With WC, we obtain for Li3Cu (space group Pm-3m) a Poisson's ratio (Hill) of 0.311, a longitudinal wave velocity of the polycrystalline aggregate of 4.458 km/s, a transverse wave speed cT in a polycrystalline solid of 2.332 km/s and a Debye temperature derived from elastic moduli of 317.5 K.
With GGA-PBEsol, we obtain for GeZrO3 (space group Pm-3m) a Poisson's ratio (Hill) of 0.320, a longitudinal wave velocity of the polycrystalline aggregate of 7.147 km/s, a transverse wave speed cT in a polycrystalline solid of 3.680 km/s and a Debye temperature derived from elastic moduli of 514.2 K.
With LDA, we obtain for cubic perovskite rubidium magnesium fluoride (space group Pm-3m) a Poisson's ratio (Hill) of 0.243, a longitudinal wave velocity of the polycrystalline aggregate of 6.092 km/s, a transverse wave speed cT in a polycrystalline solid of 3.550 km/s and a Debye temperature derived from elastic moduli of 503.5 K.
With GGA-PBEsol, we obtain for Nb6BiSb (space group Pm-3) a Poisson's ratio (Hill) of 0.303, a longitudinal wave velocity of the polycrystalline aggregate of 5.376 km/s, a transverse wave speed cT in a polycrystalline solid of 2.856 km/s and a Debye temperature derived from elastic moduli of 360.5 K.
In the lab, PbSe (Fm-3m) shows a Poisson's ratio of 0.29 (300 K, from measured sound speeds, ultrasonic pulse-echo), a longitudinal speed of sound of 3.2 km/s (300 K, ultrasonic pulse-echo), a transverse speed of sound of 1760 m/s (NaCl type) and a Debye temperature of 141 K (rock-salt). Calculations on rock-salt PbSe (space group Fm-3m) with r²SCAN yield a Poisson's ratio (Hill) of 0.260, a longitudinal wave velocity of the polycrystalline aggregate of 3.364 km/s, a transverse wave speed cT in a polycrystalline solid of 1.915 km/s and a Debye temperature derived from elastic moduli of 205.2 K.
With GGA-PBE, we obtain for CsBaI3 (space group Pm-3m) a Poisson's ratio (Hill) of 0.326, a longitudinal wave velocity of the polycrystalline aggregate of 2.223 km/s, a transverse wave speed cT in a polycrystalline solid of 1.129 km/s and a Debye temperature derived from elastic moduli of 94.89 K.
Experimentally, LuAl2 (Fd-3m) has a Debye temperature of 384 K (calorimetric, low-temperature heat capacity). Calculations on cubic Laves phase LuAl2 with r²SCAN yield a Poisson's ratio (Hill) of 0.190, a longitudinal wave velocity of the polycrystalline aggregate of 5.306 km/s, a transverse wave speed cT in a polycrystalline solid of 3.281 km/s and a Debye temperature derived from elastic moduli of 403.5 K.
As measured, PbTe (Fm-3m) at ambient pressure has a Poisson's ratio of 0.256 (isotropic average of measured elastic constants). As measured, PbTe (NaCl type, Fm-3m) at ambient pressure has a transverse speed of sound of 1600 m/s, or 1.6 km/s. As measured, PbTe (cubic, Fm-3m) at ambient pressure has a Debye temperature of 125 K (single crystal). As measured, PbTe (rock-salt, Fm-3m) at ambient pressure has a longitudinal speed of sound of 2910 m/s (ultrasonic). Calculations on PbTe (space group Fm-3m) (at 4 GPa) with GGA-PBEsol yield a Poisson's ratio (Hill) of 0.280, a longitudinal wave velocity of the polycrystalline aggregate of 3.426 km/s, a transverse wave speed cT in a polycrystalline solid of 1.894 km/s and a Debye temperature derived from elastic moduli of 200.0 K.